First-principles data

Calculations on BaSrHfTiO6 (space group Pmmm) (-0.75% uniaxial strain along [001]) with DFT-PBE yield a harmonic average of the effective mass of holes over crystal directions of 1.315 m_0, a strain energy of 0.679 meV per atom and a tension-positive uniaxial stress of -1.933 GPa.
With DFT-r2SCAN, we obtain for KLaSiS4 (space group P21/m, monoclinic) (+2.4% (001) biaxial strain, out-of-plane dimension fixed) an electron effective mass of 1.59 m_0.
Calculations on CuMnSb (space group I-4m2) (+2% biaxial strain in the (100) plane) with WC yield a calculated band-gap energy of 0.00 eV. In experiments on unstrained CuMnSb (F-43m), the band gap is 0 eV (a metal, no gap).
Calculations on SnReS4 (space group P2/m, monoclinic) with r2SCAN+rVV10 yield a V/N of 20.3 A^3/atom.
With PBEsol+D3, we obtain for a nanosheet of PbHgSe2 a minimum optical phonon frequency ω_min at the Γ point (imaginary modes negative) of 11.50 cm⁻¹.
Calculations on TaMo2 (space group Fmmm, orthorhombic) ((001)-plane biaxial strain: +0.75%) with DFT (LDA) yield a DOS within ~0.2 eV of E_F of 0.541 states/eV per atom.
With SevenNet-0 (machine-learned potential), we obtain for Zn3GaAlO6 (space group R3m, rhombohedral) an enthalpy of formation of -1.84 eV per atom.
With SCAN, we obtain for a nanosheet of In3GaTe2Se2 (in-plane uniaxial ε = +2%, ⊥ shortest lattice translation) (remark: doubtful) an electron affinity of 4.30 eV.